DFT results

HSE03 run on SnAsSe3, isolated sheet finished: computed minimum direct energy gap = 1.129 eV
PBE+U run on Pb3Fe2WO9 (P-3m1) finished: E_form = -1.76 eV/atom
r2SCAN run on Sc3InN4 (No. 11) finished: theoretical density = 5.390 g cm⁻³, ⟨d_NN⟩ = 2.245 angstrom, a-axis lattice constant = 5.556 angstrom, unit cell dimension b = 3.226 angstrom, unit-cell edge length c = 10.66 angstrom, cell angle beta (conventional cell) = 99.67 °
PET-OMat-S (machine-learned potential) run on zinc-blende boron phosphide (No. 216) finished: energy difference ΔE with respect to the wurtzite phase = -14.49 meV/atom
PBE+D3(BJ) run on W2MoVS8 (Pmm2), +2% uniaxial strain along [001] finished: d_max from Mo to its first coordination shell = 2.401 angstrom, strain averaged over the two transverse directions = -0.315 %
PET-MAD-S 1.6 (machine-learned potential) run on copper gallium sulfide (No. 156) finished: mean atomic volume = 18.8 A^3/atom [measured: CuGaS2 (I-42d): volume 18.75 Å³/atom (diffraction)]
GW (G0W0@PBE) run on rock-salt lead selenide (No. 225) finished: computed minimum direct energy gap = 0.442 eV [measured: smallest direct gap 0.29 eV (rocksalt, 300 K)]
GFN1-xTB (tight binding) run on Sn3GeSi6 (No. 160) finished: frequency of the lowest Γ-point optical mode (negative values denote imaginary frequencies) = 30.45 cm-1
optB88-vdW run on CdI2-type hafnium diselenide (remark: without LO-TO splitting) finished: maximum zone-center phonon frequency (no LO-TO splitting) = 211 cm-1
PBE+U run on Li2Ni3VO8 (No. 13) finished: a-axis lattice constant = 5.909 angstrom, unit cell dimension b = 4.909 angstrom, unit-cell edge length c = 10.72 angstrom, cell angle beta (conventional cell) = 108.0 °
LAK run on ZnRuAs2 (No. 160) finished: DOS within ~0.2 eV of E_F = 0.656 states/eV per atom, average electron speed at the Fermi level = 3.964 10⁵ m/s
PET-OMAD-S+D3(BJ) (machine-learned potential) run on magnesium tin nitride (No. 160) finished: C44 = 45.20 GPa, polycrystalline Poisson's ratio ν (Hill average) = 0.307, polycrystalline longitudinal sound velocity = 6.250 km/s, polycrystalline shear wave velocity = 3.301 km/s, Debye temperature derived from elastic moduli = 458.6 K